Simulation summary

| formula | space group | system | observed | theory | result |
|---|---|---|---|---|---|
| Sr$_2$SnBi$_2$ | Cmc2$_1$, No. 36 | - | - | DFT (PBEsol) | wavenumber of the lowest-lying optical phonon at the Brillouin zone centre (negative if imaginary) 24.20 cm⁻¹ |
| CaScZn$_4$ | Pmmm, No. 47 | - | - | vdW-DF2 | enthalpy of formation -0.37 eV per atom |
| RbMgBi | P4/nmm, No. 129 | (110)-plane biaxial strain: -1.5% | - | B1WC | wavenumber of the lowest-lying optical phonon at the Brillouin zone centre (negative if imaginary) 53.23 cm⁻¹ |
| LiNbO2 | P63/mmc | +0.8% biaxial strain in the (11-20) plane | unstrained LiNbO2 (P63/mmc): volume = 9.66 Å³/atom (diffraction) | DFT (PBEsol) | volume per atom 9.5 A^3/atom |
| Ti$_2$VWN$_2$ | P4mm, No. 99 | - | - | r2SCAN+SOC | DOS near E$_F$ (about ±0.2 eV) 0.605 states/eV per atom |
| CuSiAsS | R3m, No. 160 | - | - | TPSS | calculated electronic band gap 0.26 eV |
| Ba$_4$Pt$_2$ZnCuSb$_4$ | Imm2, No. 44 | uniaxially strained by -3% along [001] | - | r2SCAN meta-GGA | wavenumber of the lowest-lying optical phonon at the Brillouin zone centre (negative if imaginary) 46.68 cm⁻¹ |
| ZrSnO$_4$ | Pc, No. 7 | - | - | PET-OMat-S (machine-learned potential) | volume per atom 12.2 A^3/atom |
| GeSn$_3$Te$_3$Se | Amm2, No. 38 | - | - | DFT (PBEsol) | compression modulus 42 GPa |
| MnSi2 | P4/mmm | - | - | SevenNet-l3i5 (machine-learned potential) | compression modulus 214 GPa |
| Sc$_2$NbSi$_2$ | P4/mbm, No. 127 | - | - | HSE12 | calculated electronic band gap 0.00 eV |
| RbYIn$_2$F$_6$ | R3, No. 146 | at 3 gigapascals | - | r2SCAN meta-GGA | volume per atom 18.4 A^3/atom |